{"formula": "Nb2VCN2", "sg": "I4mm", "xc": "SevenNet-l3i5 (machine-learned potential)", "remark": "without LO-TO splitting", "highest phonon wavenumber at q = 0 (without LO–TO splitting) [1/cm]": 664}
{"formula": "HfVTi2O8", "sg": "Cmmm", "xc": "LDA+U", "net spin moment [μB/atom]": 0.08}
{"formula": "Al₂GaInSe₃Te", "case": "2D form", "xc": "PBE", "remark": "doubtful", "E_vac − E_CBM [eV]": 3.94}
{"formula": "rock-salt TiN", "sg": "Fm-3m", "case": "-1.5% biaxial strain in the (001) plane", "xc": "PBE", "density of states within about 0.2 eV of the Fermi energy [states/eV per atom]": 0.410, "Fermi-surface average of vF [10⁵ m/s]": 7.198, "energy difference ΔE with respect to the unstrained lattice [meV per atom]": 9.777, "mean in-plane normal stress in the tension-positive convention [GPa]": -10.98}
{"formula": "O₆PbSrZr₂", "sg": "#25", "xc": "LDA", "low-frequency dielectric constant": 60.3}
{"formula": "zinc-blende InP", "sg": "F-43m", "case": "+2% biaxial strain in the (001) plane", "xc": "SCAN", "computed VBM–CBM gap [eV]": 0.52, "measured": "unstrained InP (zinc blende, F-43m): band gap 1.34 eV (300 K)"}
{"formula": "As₃HgLiO₆", "sg": "#146", "xc": "PBEsol", "ΔHf [eV per atom]": -1.16}
{"formula": "InGaO3", "sg": "R3c", "case": "-1.6% biaxial strain in the (11-20) plane", "xc": "PBEsol", "computed minimum vertical band gap [eV]": 1.842, "measured": "unstrained InGaO3 (β-Ga2O3 type, C2/m): band gap 3.3 eV (approximate)"}
{"formula": "Li₆O₄Zn", "sg": "#137", "xc": "PBE", "computed minimum vertical band gap [eV]": 3.604}
{"formula": "rock salt NV", "sg": "#225", "xc": "LDA", "cell volume per atom [Å³ per atom]": 8.3, "measured": "volume 8.79 Å³/atom (diffraction)"}
{"formula": "MoSSe", "sg": "#186", "xc": "PBE", "computed minimum vertical band gap [eV]": 1.596}
{"formula": "AgAlCl4", "sg": "P-42c", "xc": "PET-OMat-S (machine-learned potential)", "bulk modulus B [GPa]": 7}
{"formula": "H₄K₂Pt", "sg": "#139", "case": "-2.4% uniaxial strain along [100]", "xc": "PBEsol", "cell volume per atom [Å³ per atom]": 17.6}
{"formula": "CrPSe4", "case": "sheet", "xc": "MS2", "max. atomic spin moment ms [μ_B]": 2.651}
{"formula": "Ge3Si2C", "sg": "P3m1", "case": "+2% biaxial strain in the (11-20) plane, other dimensions held", "xc": "GFN1-xTB (tight binding)", "density of states within about 0.2 eV of the Fermi energy [states/eV per atom]": 0.143, "energy difference ΔE with respect to the unstrained lattice [meV per atom]": 9.213, "mean in-plane normal stress in the tension-positive convention [GPa]": 3.651}
{"formula": "AlNbO4", "sg": "P-4m2", "xc": "r²SCAN", "remark": "doubtful", "hole effective mass mh* harmonically averaged over directions [m_0]": 1.073}
{"formula": "MoReTe4", "sg": "Cm", "xc": "r²SCAN+rVV10", "remark": "doubtful: it includes the strain energy of another functional's geometry", "ΔHf [eV per atom]": -0.08}
{"formula": "CuInAsCl", "sg": "I212121", "case": "-1% biaxial strain in the (100) plane", "xc": "PBEsol", "energy difference ΔE with respect to the unstrained lattice [meV per atom]": 0.844, "mean in-plane normal stress in the tension-positive convention [GPa]": -0.452}
{"formula": "GaLuSn", "sg": "#74", "case": "at 3 GPa", "xc": "PBE", "density of states within about 0.2 eV of the Fermi energy [states/eV per atom]": 0.454}
{"formula": "μ-Fe₆Nb₇", "xc": "PET-OMat-S (machine-learned potential)", "arithmetic mean of the Voigt and Reuss shear moduli [GPa]": 55.25, "E_VRH [GPa]": 148.2, "C11 [GPa]": 255.2, "C12 [GPa]": 133.2, "C13 [GPa]": 113.9, "C33 [GPa]": 191.5}
{"formula": "BaS", "sg": "#194", "case": "+1.6% uniaxial strain along [1-100]", "xc": "PBE+D3", "energy difference ΔE with respect to the unstrained lattice [meV per atom]": 1.243, "tension-positive uniaxial stress [GPa]": 0.846}
{"formula": "FeO₉P₃Rb", "sg": "#146", "xc": "PBE+U", "max. atomic spin moment ms [μ_B]": 3.770}
{"formula": "LaBiFe2O6", "sg": "R3", "case": "spins ferromagnetic", "xc": "revTPSS", "density of states within about 0.2 eV of the Fermi energy [states/eV per atom]": 0.519, "DOS spin polarization near EF [%]": -44.93, "max. atomic spin moment ms [μ_B]": 3.615}
{"formula": "GaN₂Sc", "sg": "#156", "case": "+1% biaxial strain in the (11-20) plane", "xc": "BLYP", "energy difference ΔE with respect to the unstrained lattice [meV per atom]": 2.005, "mean in-plane normal stress in the tension-positive convention [GPa]": 2.318}
{"formula": "BrI₂PbRb", "sg": "#47", "case": "at 4 GPa", "xc": "LDA", "conduction-band effective mass [m_0]": 0.25}
{"formula": "AgBiCl₆Cs₂ double perovskite", "sg": "#225", "case": "-3.6% biaxial strain in the (111) plane", "xc": "PBE", "hole effective mass mh* harmonically averaged over directions [m_0]": 0.441, "energy difference ΔE with respect to the unstrained lattice [meV per atom]": 9.510, "mean in-plane normal stress in the tension-positive convention [GPa]": -1.275}
{"formula": "I₂Ni", "case": "2D form", "xc": "PW91+U", "E_vac − E_CBM [eV]": 4.40}
{"formula": "NaTl-type LiZn", "xc": "r²SCAN", "density of states within about 0.2 eV of the Fermi energy [states/eV per atom]": 0.294, "Fermi-surface average of vF [10⁵ m/s]": 10.64}
{"formula": "SnO", "case": "sheet, +4% uniaxial strain in its plane, at right angles to a shortest lattice vector", "xc": "PBEsol", "VBM depth below vacuum [eV]": 5.45}
{"formula": "L10 CuNi", "sg": "P4/mmm", "case": "+3% uniaxial strain along [100], other dimensions held", "xc": "PET-MAD-S 1.6 (machine-learned potential)", "remark": "without LO-TO splitting", "highest phonon wavenumber at q = 0 (without LO–TO splitting) [1/cm]": 273}
{"formula": "BN", "sg": "#187", "xc": "vdW-DF-cx", "lowest ω_opt(Γ) (< 0 if imaginary) [1/cm]": 52.66}
{"formula": "cubic Li₃Sb", "case": "-1.2% biaxial strain in the (111) plane", "xc": "PBE", "hole effective mass mh* harmonically averaged over directions [m_0]": 0.283, "energy difference ΔE with respect to the unstrained lattice [meV per atom]": 1.819, "mean in-plane normal stress in the tension-positive convention [GPa]": -1.236}